Simulation summary

strontium orthostannate (P42/ncm), uniaxial [001] strain of -1% by PBEsol0 => calculated lowest direct bandgap 5.290 eV, median energy of optical transitions 11.39 eV [expt.: unstrained Sr2SnO4 (Cmce): optical gap 4.6 eV (roughly, at an unstated temperature, by optical absorption)]
orthorhombic calcium zirconate (Pnma) by CAM-B3LYP => calculated lowest direct bandgap 8.869 eV, median energy of optical transitions 13.67 eV
Li5PSe (P4/mmm) by DFT-LDA => calculated lowest direct bandgap 1.989 eV
Pb3STeSe (C2/m), +1.2% biaxial strain in the (100) plane by HSE => calculated lowest direct bandgap 0.900 eV, energy difference ΔE with respect to the unstrained lattice 1.740 meV atom⁻¹, average in-plane stress (σxx + σyy)/2 (tensile > 0) 0.758 GPa
wurtz-kesterite copper zinc silicon sulfide, (001) biaxial strain, ε = -1.5% by HSE => calculated lowest direct bandgap 3.182 eV, energy difference ΔE with respect to the unstrained lattice 4.077 meV atom⁻¹, average in-plane stress (σxx + σyy)/2 (tensile > 0) -2.784 GPa [expt.: unstrained Cu2ZnSiS4 (wurtz-stannite, Pmn21): smallest direct gap 3.48 eV (single crystal, E parallel to c, extrapolated to 0 K, piezoreflectance)]
hexagonal-diamond Ge (P63/mmc), +1.5% shear strain between [0001] and [1-100] by r2SCANh => calculated lowest direct bandgap 0.507 eV
BaAg2SiO3Se (Cmm2) by revPBE0 => calculated lowest direct bandgap 2.443 eV
C6N6O3 (P21/c), at 4 GPa by r2SCAN+D3(BJ) => calculated lowest direct bandgap 3.772 eV